With DFT-r2SCAN, we obtain for dolomite calcium magnesium carbonate an electronic dielectric constant of 2.66.

With BEEF-vdW, we obtain for BaV₂O₅(SeO₃) [Pnma] a lattice parameter a of 14.251 Å, a cell parameter along the b axis of 5.453 Å and a unit-cell edge length c of 9.411 Å. As measured, it has a = 13.929, b = 5.379, c = 8.985 Å (296 K, diffraction, on the paper's own axes).

With DFT (LDA), we obtain for Na₂MoO₄ (sodium molybdate) [Fd3̄m] a static k value of 5.9. Experiment gives it a static permittivity of 4.1 (α, ceramic, at 13.394 GHz, sintered at 660 °C).

With DFT-PBE, we obtain for oldhamite (calcium sulfide) an E_form of -2.17 eV atom⁻¹. In the lab, it shows a formation enthalpy of -482 kJ/mol, or -2.5 eV/atom (cubic).

With SCAN, we obtain for ZnCr2O4 [Fd-3m] a cell volume per atom of 10.2 Å3/atom. As measured, it has a volume of 10.32 Å³/atom (298 K, diffraction).

With rVV10, we obtain for RbClO₃ (rubidium chlorate) [R3m] a cell volume per atom of 17.1 Å3/atom. Measurements on it find a volume of 17.51 Å³/atom (diffraction).

With DFT-r2SCAN, we obtain for BaZnOS [Cmcm] a cell volume per atom of 19.5 Å3/atom. Experiment gives it a volume of 19.47 Å³/atom (240 K, diffraction).

Calculations on triclinic copper tungstate [P1̄] with DFT-r2SCAN yield a calculated bandgap energy of 1.23 eV. As measured, it has a band gap of 2.3 eV.